DFT results

Cd1 Mg3 S1 Se1 Te2 (Cm), at a pressure of 1 GPa by PBEsol => average volume per atom 28.2 Å³ per atom
Cd1 S3 Se1 Zn3 (R3m) by PBEsol => average volume per atom 21.3 Å³ per atom
In7 N3 Sb4 (R3), at a pressure of 2 GPa by LDA => average volume per atom 23.2 Å³ per atom
half-Heusler LiZnAs (F-43m), at a pressure of 1.5 GPa by PBEsol+D3(BJ) => average volume per atom 16.0 Å³ per atom
Hf1 Pb2 (P2<sub>1</sub>/m) by PET-OMAD-S (machine-learned potential) => average volume per atom 24.5 Å³ per atom
Cd1 F6 Rb2 (Fm-3m) by PBEsol => average volume per atom 17.7 Å³ per atom
C15 YIr<sub>2</sub> (Fd-3m) by MACE-MPA-0 (machine-learned potential) => average volume per atom 18.2 Å³ per atom; vs measured: volume 17.58 Å³/atom (diffraction)
alpha-Bi<sub>2</sub>Te<sub>3</sub>, +3% uniaxial strain parallel to [11-20] by r2SCAN+rVV10 => average volume per atom 35.3 Å³ per atom; vs measured: unstrained Bi2Te3 (R-3m): volume 33.87 Å³/atom (diffraction)
Ag2 La1 Sb2 Sr1 (P-3m1) by LDA => average volume per atom 26.0 Å³ per atom
Ge9 Pb1 (Cm) by HSE12s => average volume per atom 24.4 Å³ per atom
Cu1 La1 Se1 Te1 (R-3m) by r2SCAN => average volume per atom 27.5 Å³ per atom
Au9 Hf1 Ti2 (P-3m1) by r2SCAN => average volume per atom 17.9 Å³ per atom
Mg1 Se3 Te2 Zn4 (Cm) by PET-OMAD-S (machine-learned potential) => average volume per atom 25.3 Å³ per atom
Au1 Pd2 Sn1 (Fm-3m) by PBEsol => average volume per atom 16.5 Å³ per atom
Cs4CdHgBr2 (Amm2) by HSE06 => average volume per atom 54.2 Å³ per atom
C3 Hf1 Nb1 Ta1 (I4mm) by PBEsol => average volume per atom 11.3 Å³ per atom